crystal & symmetry & experiment & theory & result \\
\hline
MnGdLiO$_3$ & Cmcm, #63 & - & HSE06 hybrid DFT & calculated least direct gap 1.68 eV \\
SrAsH & P2$_1$/m, #11 & - & HSE06 hybrid DFT & calculated least direct gap 1.39 eV; calculated band gap with spin-orbit coupling 1.14 eV \\
Cr$_2$FeAgO$_8$ & P$\bar{3}$m1, #164 & - & r2SCAN+U & calculated least direct gap 1.22 eV \\
UNaK$_2$Se$_4$ & P2/m, #10 & - & HSE06 hybrid DFT & calculated least direct gap 1.90 eV \\
Bi$_2$Si$_3$O$_9$ & P6$_3$/m, #176 & - & HSE06 hybrid DFT & calculated least direct gap 5.09 eV; calculated band gap with spin-orbit coupling 4.79 eV; calculated least direct gap with spin-orbit coupling 4.79 eV \\
Ag$_2$ZrSe$_2$O$_6$F$_2$ & Cmce, #64 & band gap = 3.12 eV (powder, 295 K, diffuse reflectance) & HSE06 hybrid DFT & calculated least direct gap 3.75 eV; calculated band gap with spin-orbit coupling 3.71 eV \\
Cr$_2$Li$_6$O$_7$ & P$\bar{1}$, #2 & - & HSE06 hybrid DFT & calculated least direct gap 2.78 eV \\
Na$_3$La$_9$O$_{27}$B$_8$ & P$\bar{6}$2m, #189 & - & HSE06 hybrid DFT & calculated least direct gap 5.69 eV; calculated band gap with spin-orbit coupling 5.70 eV \\